Crystal & Space group & System & lab value & Method & Result \\
\hline
SnO$_2$ & Pccn, #56 & - & - & DFT (PBE) & hole mass (harmonic mean over directions) 0.515 m_e \\
Hf2GeSiO8 & Cmm2 & - & - & DFT (PBEsol) & energy of formation -2.86 eV per atom \\
AgAlTe2 & P-3m1 & -1.5% biaxial strain in the (0001) plane & - & PW91 & density of states within about 0.2 eV of the Fermi level 0.178 states/eV per atom; mean Fermi velocity 5.164 10⁵ m/s; energy relative to the unstrained cell 3.226 meV/atom; mean in-plane stress, positive in tension -1.339 GPa \\
W$_3$MoO$_{12}$ & I4mm, #107 & pressurized to 3 GPa & - & DFT (PBEsol) & calculated smallest direct gap 0.355 eV \\
Li$_5$SbO$_5$ & C2/m, #12 & ε = +3% along [001], all other strain components zero & - & DFT (PBEsol) & mean distance to the nearest neighbour 1.994 Å; shortest distance from Li to its first shell of neighbours 1.974 Å; longest distance from Li to its first shell of neighbours 2.236 Å \\
LaRu$_3$Si$_2$ & P6/mmm, #191 & - & a = 5.676, c = 3.558 Å (powder XRD at room temperature) & DFT (PBEsol) & lattice constant a 5.609 Å; lattice constant c 3.593 Å; density 8.451 g/cm³; mean distance to the nearest neighbour 2.555 Å; shortest distance from Ru to its first shell of neighbours 2.419 Å; longest distance from Ru to its first shell of neighbours 2.419 Å \\
ZrBr4 & P2/c & +3% biaxial strain in the (001) plane, other dimensions held & - & r2SCAN+D3(BJ) & calculated band gap 3.21 eV \\
EuPtAlZn2 & Imm2 & - & - & DFT (PBEsol) & net moment 1.37 μB per atom \\
Zr4C3N & Pm-3m & - & - & DFT (PBEsol) & density 6.900 g/cm³; mean distance to the nearest neighbour 2.320 Å; lattice constant a 4.639 Å; mean distance from the Zr site to its 6 nearest neighbours 2.320 Å \\
Fe$_2$SeTe & P4mm, #99 & - & - & rev-vdW-DF2 & energy of formation -0.14 eV per atom \\
Cd$_2$SSe & P3m1, #156 & - & - & DFT (r2SCAN) & volume 27.1 Å³ per atom \\
NiAl & C2/m, #12 & (010) in-plane biaxial strain of -1% & unstrained NiAl (Pm-3m): volume = 11.96 Å³/atom (diffraction) & EAM (force field) & volume 12.1 Å³ per atom \\